Computed values

With DFT (LDA), we obtain for Al$_{2}$YLaO$_{6}$ [I$\bar{4}$2m] (remark: doubtful) a hole effective mass (harmonic mean over directions) of 1.120 m_0.
Calculations on a sheet of InSb$_{3}$Te$_{6}$ (in the BiSb$_{3}$Te$_{6}$ lattice) with DFT-PBEsol (remark: doubtful) yield an electron affinity (EA) of 4.91 eV.
When unstrained Li3SbO4 (P2/c) is measured, the volume is 9.49 Å³/atom (293 K, diffraction). Calculations on Li$_{3}$SbO$_{4}$ [I4/mmm] (ε$_{biax}$ = +1.6% in the (001) plane) with vdW-DF-cx yield an atomic volume of 9.8 Å³ per atom.
With PW91, we obtain for ZnFe$_{3}$C [Pm$\bar{3}$m] an average DOS within approximately ±0.2 eV of the Fermi level of 0.686 states/eV per atom, a spin polarization ratio near the Fermi energy of -68.35 % and a highest spin magnetic moment among all atomic sites of 1.395 Bohr magnetons.
With DFT-PBE, we obtain for NaNCO [R3m] (+1.6% uniaxial strain along [0001]) an E$_{strained}$ − E$_{unstrained}$ of 0.578 meV atom⁻¹ and a uniaxial normal stress (compression negative) of 1.169 GPa.
Calculations on NaCaNbBiO6 [F-43m] with LAK yield an average DOS within approximately ±0.2 eV of the Fermi level of 0.156 states/eV per atom.
With SevenNet-0 (machine-learned potential), we obtain for Sn$_{2}$Rb$_{2}$O$_{5}$ [P4/mmm] (ε_[100] = +2.4%, uniaxial) an atomic volume of 17.1 Å³ per atom.
Calculations on AlB$_{5}$P$_{6}$ [Amm2] with DFT-PBE (remark: doubtful: it includes the strain energy of another functional's geometry) yield a heat of formation of 0.15 eV atom⁻¹.